First-principles data

Calculations on Al3P2As in #44 (lattice parameters set to Ga3P2As values) with PBE+D3 yield a theoretical smallest direct gap of 1.531 eV.
With DFT-PBEsol, we obtain for PdPtTe2 in Pmmm (+1.5% uniaxial strain along [001]) (remark: doubtful) a lattice constant c of 6.873 Å.
With DFT-PBEsol, we obtain for TaP in #187 a lowest optical phonon at the zone centre (negative if imaginary) of 349.2 cm⁻¹.
With DFT-PBEsol, we obtain for CuPt-ordered Ga2AsSb (ε = +3% along [0001], all other strain components zero) (remark: doubtful) a density of states within about 0.2 eV of the Fermi level of 0.030 states/eV per atom.
Calculations on 8H-SiC in #186 (under biaxial strain of +3% in the (10-10) plane, other dimensions fixed) with PET-OMat-S (machine-learned potential) yield an energy relative to the unstrained cell of 30.07 meV/atom and a mean in-plane stress, positive in tension of 14.34 GPa.
With LDA (VWN), we obtain for PtMoSe3Te in #156 a theoretical band gap of 0.00 eV.
Calculations on C7Sn in Cm with DFT-PBE yield a density of states within about 0.2 eV of the Fermi level of 0.216 states/eV per atom.
Calculations on ScAgO2 in P63/mmc with DFT-PBE yield a lowest optical phonon at the zone centre (negative if imaginary) of 41.40 cm⁻¹, a mean electronic relative permittivity of 5.839, a long-wavelength refractive index (mean over directions) of 2.416 and a birefringence (extraordinary less ordinary index) of -0.087.
With DFT-r2SCAN, we obtain for CaTiO2S in #123 a density of 3.420 g/cm³, a mean distance to the nearest neighbour of 2.202 Å, a lattice constant a of 3.872 Å, a lattice constant c of 4.922 Å and a mean distance from the Ca site to its 4 nearest neighbours of 2.738 Å.
Calculations on Mg10AlAs in #38 (-1.2% [010] uniaxial strain) with MACE-MPA-0 (machine-learned potential) yield an energy relative to the unstrained cell of 0.290 meV/atom and a uniaxial stress, positive in tension of -0.387 GPa.
With rev-vdW-DF2, we obtain for SnReS4 in P2/m a volume of 20.1 Å³/atom.
Calculations on Pb2ZrTiO6 in #99 (-2% [110] uniaxial strain) with DFT-PBE yield a theoretical band gap of 1.83 eV.
Calculations on AlCu2GaO4 in #164 with DFT-PBEsol yield a shear modulus (Hill average) of 70.61 GPa, a Young's modulus (Hill average) of 186.6 GPa, an elastic constant C11 of 267.9 GPa, an elastic constant C12 of 82.55 GPa and an elastic constant C13 of 102.5 GPa.
With DFT-PBEsol, we obtain for Sc2AlN3 in P-3m1 (P-3m1 order with 17% unlike pairs) a density of 4.308 g/cm³, a mean distance to the nearest neighbour of 2.160 Å, a lattice constant a of 3.069 Å and a lattice constant c of 15.01 Å.
With DFT (LDA), we obtain for a two-dimensional (2D) nanosheet of Bi2SSeTe (remark: doubtful) an ionization energy of 6.37 eV.
Calculations on NaLiVO2 in #8 (+0.75% [010] uniaxial strain) with DFT-PBE yield a net moment of 0.00 μB/atom.
Measurements on ZrTiO4 (alloy, Pbcn) find a band gap of 3.65 eV (diffuse reflectance at room temperature). Calculations on ZrTiO4 in #119 with DFT-HSE06 yield a theoretical smallest direct gap of 3.979 eV.
With DFT-PBEsol, we obtain for Zr5Sn3 in #193 a volume of 22.1 Å³/atom.
Experimentally, LiI (Fm-3m) has a band gap of 6.1 eV (rock salt, mostly low-temperature values). Calculations on rock-salt LiI with GW (G0W0@PBE) yield a theoretical smallest direct gap of 6.292 eV.
As measured, Pd2Al3 (P-3m1) has a density of 6.132 g/cm³ (X-ray) and a = 4.227, c = 5.167 Å. With DFT-PBE, we obtain for delta-Pd2Al3 in #164 a density of 6.002 g/cm³, a mean distance to the nearest neighbour of 2.547 Å, a lattice constant a of 4.249 Å, a lattice constant c of 5.199 Å and a mean distance from the Pd site to its 11 nearest neighbours of 2.707 Å.
Calculations on RbBa4Sb3O in I4/mcm (+1% biaxial strain in the (001) plane) with DFT-PBE yield an energy relative to the unstrained cell of 1.010 meV/atom and a mean in-plane stress, positive in tension of 0.463 GPa.
Calculations on YNaOS in #156 (lattice parameters set to YAgOS values) with DFT-PBEsol (remark: without LO-TO splitting) yield a top optical phonon of 648 cm-1.
Calculations on a two-dimensional (2D) nanosheet of SnGeBi4Se8 with SCAN (remark: doubtful) yield an ionization energy of 5.85 eV.
Experiment gives Ge (Fd-3m) a volume of 22.64 Å³/atom (298 K, diffraction). With BLYP, we obtain for 4H-Ge a volume of 25.7 Å³/atom.